monoclinic In2AlGaO6 (Cm) by TASK → theoretical bandgap 3.70 eV
V5Co8 (R-3m) by PBEsol → theoretical bandgap 0.00 eV
monoclinic Mg5Ag6Cd (C2/m) by HSE06 → theoretical bandgap 0.00 eV
α-PbO2-type GeO2 by LAK → theoretical bandgap 3.15 eV; vs measured: GeO2 (rutile, P42/mnm): band gap 4.68 eV
monoclinic AsP (C2/m), 2D form, 2 monolayers by vdW-DF → theoretical bandgap 1.12 eV; vs measured: bulk P0.5As0.5 (alloy, Cmce): band gap 0.26 eV (absorption edge from polarised infrared reflection)
tetragonal Nb2RhCo (P4/mmm) by HSE06 → theoretical bandgap 0.00 eV
triclinic HgZnCdSSe2 (P1) by DD-RSH-CAM → theoretical bandgap 1.52 eV
ScZr2Fe, (001)-oriented film, around 8 Å in thickness, indices relative to the ordered structure's axes by PBEsol → theoretical bandgap 0.00 eV
(010)-oriented orthorhombic V5Ru6Zn surface (Cmmm), film thickness 6.3 Å by HISS → theoretical bandgap 0.00 eV
(10-11)-oriented trigonal RaCa2Sb2 surface (P-3m1), film thickness 11.9 Å by HISS+SOC → theoretical bandgap 1.97 eV
tetragonal BaCoSi (P4/nmm) by HSE06 → theoretical bandgap 0.00 eV
(010)-oriented monoclinic Zn2SiF8 surface (C2/m), film thickness 9.7 Å by HISS → theoretical bandgap 7.28 eV
(110)-oriented tetragonal BeSiSb2 surface (I-42d), film thickness 6.1 Å by PBEsol → theoretical bandgap 0.00 eV
CsRb4Br5 (I4/mmm), (110) surface, 13.9 Å film by HISS+SOC → theoretical bandgap 5.61 eV
trigonal Rh2Pd (P-3m1) by TASK → theoretical bandgap 0.00 eV
Mn5Os (P1) by HSE06 (remark: doubtful: it relaxed to a cell whose proportions differ from the given one's by over 8%) → theoretical bandgap 0.00 eV